Crystal	Space group	System	Method	Result	experiment
face-centered cubic Ir	-	-	r2SCAN	volume per atom 14.2 Å³ per atom	volume 14.15 Å³/atom (diffraction)
MnSn(PO4)2	P21/m	-	r²SCAN+U	bulk elastic modulus 44 GPa	-
rhombohedral InGeSe	R-3m, no. 166	-	optB86b-vdW	mass density 5.32 g cm⁻³; energy relative to competing phases 8 meV atom⁻¹	-
chalcopyrite MgSnAs2	I-42d, no. 122	-	r²SCAN+rVV10	bulk elastic modulus 55 GPa	-
orthorhombic MgGaVO4	Imma, no. 74	-	r²SCAN+U	maximum local magnetic moment 1.55 μB; magnetization 0.00 T; energy by which FM order is favored over the best competing order -3 meV per magnetic atom	-
KZnAs	P63/mmc	-	r²SCAN+rVV10	net magnetic moment μ 0.00 μB/atom	-
trigonal MnTeS	P3m1, no. 156	(0001) slab	r²SCAN+rVV10	γ_surf 0.24 J/m2	-
cubic LiMnIrH6	F-43m, no. 216	-	r2SCAN	maximum local magnetic moment 4.25 μB; magnetization 0.00 T; energy by which FM order is favored over the best competing order -33 meV per magnetic atom	-
tetragonal Ba3Ir2O7	I4/mmm, no. 139	-	r2SCAN	bulk elastic modulus 140 GPa	-
rhombohedral LiBeAsO4	R3, no. 146	-	HSE06	theoretical energy band gap 6.41 eV	-
tetragonal YAg4Al2	I4/mmm, no. 139	-	r2SCAN	mass density 7.46 g cm⁻³; energy relative to competing phases 38 meV atom⁻¹; cohesive energy 3.51 eV/atom; density of states at the Fermi level 0.38 per eV per atom	-
trigonal In2VSe4	P-3m1, no. 164	-	PBEsol with ACBN0's U's	⟨U_p⟩ (ACBN0, most electronegative anion) 4.7 eV	-